Calculated properties

According to DFT-HSE06, RbAsS2 in Cc, #9 has a lattice constant a of 13.57 angstrom, a lattice constant b of 6.701 angstrom, a length of lattice vector c of 6.240 angstrom, a density of 2.778 g/cm^3, a mean distance to the closest neighbouring atom of 2.463 angstrom and a β (conventional cell) of 108.9 °.

At the DFT-r2SCAN level, rock-salt zinc(II) oxide in Fm-3m, #225 shows a lattice constant a of 4.278 angstrom, a density of 6.902 g/cm^3, a mean distance to the closest neighbouring atom of 2.139 angstrom, a minimum first-shell distance around O of 2.139 angstrom and a maximum first-shell bond length around oxygen of 2.139 angstrom. Experiment gives it a = 4.28 Å (rock-salt (NaCl), metastable, retained after pressure release, energy-dispersive X-ray diffraction) and a density of 6.91 g/cm³ (rock salt).

At the DFT-r2SCAN level, wurtzite MgO in P63mc shows a lattice constant a of 3.285 angstrom, a length of lattice vector c of 5.022 angstrom, a density of 2.852 g/cm^3, a mean distance to the closest neighbouring atom of 1.968 angstrom and an average distance d<sub>avg</sub> from Mg to the 4 nearest atoms of 1.972 angstrom. As measured, MgO (periclase, Fm-3m) has a density of 3.6 g/cm³ (298 K).

According to DFT-r2SCAN, CdAgCsTe<sub>2</sub> in I-4m2, #119 has a lattice constant a of 4.636 angstrom, a length of lattice vector c of 16.00 angstrom, a density of 5.875 g/cm^3 and a mean distance to the closest neighbouring atom of 3.120 angstrom.

At the DFT-r2SCAN level, TiRh5 in Cmmm (at 5 GPa) shows a lattice constant a of 3.781 angstrom, a lattice constant b of 11.42 angstrom, a length of lattice vector c of 3.790 angstrom, a density of 11.41 g/cm^3, a mean distance to the closest neighbouring atom of 2.667 angstrom and a minimum first-shell distance around Ti of 2.662 angstrom.

According to DFT-PBEsol, Cu<sub>2</sub>SrO<sub>3</sub> in Pmmn, #59 has a lattice constant a of 3.918 angstrom, a lattice constant b of 11.40 angstrom, a length of lattice vector c of 3.494 angstrom, a density of 5.589 g/cm^3, a mean distance to the closest neighbouring atom of 2.002 angstrom and an average distance d<sub>avg</sub> from Sr to the 8 nearest atoms of 2.618 angstrom.

According to DFT-r2SCAN, CuAg<sub>2</sub>SbSe<sub>4</sub> in I-42m, #121 has a lattice constant a of 5.750 angstrom, a length of lattice vector c of 12.47 angstrom, a density of 5.774 g/cm^3, a mean distance to the closest neighbouring atom of 2.492 angstrom and an average distance d<sub>avg</sub> from Ag to the 4 nearest atoms of 2.633 angstrom.

According to r²SCAN+D3(BJ), hafnium ditelluride in P-3m1, #164 (at 1 GPa) has a lattice constant a of 3.943 angstrom, a length of lattice vector c of 6.618 angstrom, a density of 8.082 g/cm^3 and a mean distance to the closest neighbouring atom of 2.870 angstrom. In the lab, HfTe2 (P-3m1) at ambient pressure shows a = 3.951, c = 6.658 Å.

At the DFT-r2SCAN level, RhCoTa in C2/m, #12 (-1% isotropic strain within the (001) plane) shows a lattice constant a of 8.137 angstrom, a lattice constant b of 3.825 angstrom, a length of lattice vector c of 5.378 angstrom, a density of 13.95 g/cm^3, a mean distance to the closest neighbouring atom of 2.555 angstrom and a minimum first-shell distance around Rh of 2.622 angstrom.

According to r²SCAN+D3(BJ), ZrHfSe<sub>3</sub>Te in P3m1, #156 (-0.75% strain applied along the [1-100] axis) has a lattice constant a of 3.792 angstrom, a length of lattice vector c of 12.75 angstrom, a density of 6.603 g/cm^3, a mean distance to the closest neighbouring atom of 2.706 angstrom, a minimum first-shell distance around Se of 2.662 angstrom and a maximum first-shell bond length around selenium of 2.682 angstrom.

According to DFT-HSE06, rhombohedral perovskite potassium niobium oxide has a lattice constant a of 5.671 angstrom, a length of lattice vector c of 6.982 angstrom, a density of 4.611 g/cm^3 and a mean distance to the closest neighbouring atom of 2.048 angstrom. Experimentally, KNbO3 (distorted perovskite, Amm2) has a density of 4.62 g/cm³.

According to r²SCAN+D3(BJ), CuCl3 in C2/m (-2.4% uniaxial strain along [001]) has a lattice constant a of 5.957 angstrom, a lattice constant b of 10.31 angstrom, a length of lattice vector c of 5.833 angstrom, a density of 3.304 g/cm^3, a mean distance to the closest neighbouring atom of 2.326 angstrom and a minimum first-shell distance around Cu of 2.324 angstrom.